[GW (G0W0 from r2SCAN)] dipotassium trisulfide (Cmc21), +2.4% uniaxial strain along [100]: calculated smallest valence-to-conduction band gap at the same k-point = 3.265 eV
[GW (G0W0 from r2SCAN)] RbPbGeO3F (P-6m2): calculated smallest valence-to-conduction band gap at the same k-point = 5.038 eV
[HSE] magnesium copper gallium selenide (Mg2CuGaSe4) (I-4), at 2 GPa: calculated smallest valence-to-conduction band gap at the same k-point = 2.389 eV, median optical excitation energy = 6.897 eV
[optB86b-vdW] Cu2SrGeS4 (I-42m): calculated smallest valence-to-conduction band gap at the same k-point = 1.058 eV
[GGA-PBEsol] SiGe7 (P-4m2), at 3 GPa: calculated smallest valence-to-conduction band gap at the same k-point = 0.472 eV
[r2SCAN+D4] C4H6O2Te2 (P-1): calculated smallest valence-to-conduction band gap at the same k-point = 1.383 eV
[HSE] Al3N2As (Cmc21), +2.25% biaxial strain in the (001) plane, other dimensions held: calculated smallest valence-to-conduction band gap at the same k-point = 2.866 eV, directionally averaged hole effective mass (harmonic mean) = 0.936 mₑ, E_strained − E_unstrained = 15.07 meV atom⁻¹, half-trace of the in-plane stress tensor (compression negative) = 7.725 GPa
[evGW0@PBEsol] cadmium zinc selenide (Cd3ZnSe4) (R3m): calculated smallest valence-to-conduction band gap at the same k-point = 1.389 eV
[HSE06+D3(BJ)] PbCl2F3I (Cmce), at 0.5 GPa (remark: doubtful: this method may have relaxed the cell to another structure than the given one): calculated smallest valence-to-conduction band gap at the same k-point = 1.153 eV
[revPBE0] BeZn2SeTe2 (Imm2): calculated smallest valence-to-conduction band gap at the same k-point = 3.221 eV
[HSE] MgY2SiN4 (I-42m): calculated smallest valence-to-conduction band gap at the same k-point = 3.245 eV, directionally averaged hole effective mass (harmonic mean) = 1.591 mₑ
[r²SCAN] yttrium scandium indium nitride (Y2ScInN4) (I-4m2): calculated smallest valence-to-conduction band gap at the same k-point = 1.233 eV
[HSE06+D3(BJ)] β-V2O5 (P21/m), +3% uniaxial strain along [010]: calculated smallest valence-to-conduction band gap at the same k-point = 3.033 eV; vs lab value: unstrained V2O5 (Pmmn): smallest direct gap = 2.3 eV (powder, diffuse reflectance)
[HSEsol] Al2TeSe (P-6m2): calculated smallest valence-to-conduction band gap at the same k-point = 1.889 eV
[GGA-PBEsol] Sr4Te3S (Pm-3m): calculated smallest valence-to-conduction band gap at the same k-point = 1.671 eV
[HSE] Pb2SnS3 (Immm), started as Immm: calculated smallest valence-to-conduction band gap at the same k-point = 0.412 eV
[B3PW91] Ga3AlPAs3 (P3m1), +2% biaxial strain in the (10-10) plane, other dimensions held: calculated smallest valence-to-conduction band gap at the same k-point = 1.783 eV
[LAK] YTaN2O (P4mm): calculated smallest valence-to-conduction band gap at the same k-point = 2.325 eV; vs lab value: YTaN2O (alloy, Pnma): band gap = 2.1 eV (diffuse reflectance)
[LDA] BSF (Amm2): calculated smallest valence-to-conduction band gap at the same k-point = 2.763 eV
[GGA-PBEsol] Cs2SiAsP (Ima2): calculated smallest valence-to-conduction band gap at the same k-point = 1.537 eV
[GW (G0W0 from r2SCAN)] cadmium lead sulfide (Cd4PbS5) (R3m): calculated smallest valence-to-conduction band gap at the same k-point = 2.261 eV
[GW (G0W0 from r2SCAN)] GeH3BCl5PSi (P21/m), at 1 GPa: calculated smallest valence-to-conduction band gap at the same k-point = 5.085 eV
[GGA-PBEsol] barium calcium sulfide (Ba3CaS4) (P4/mmm): calculated smallest valence-to-conduction band gap at the same k-point = 1.935 eV
[optB88-vdW+U] C6H14Fe2N4O4S2 (P-1): calculated smallest valence-to-conduction band gap at the same k-point = 1.661 eV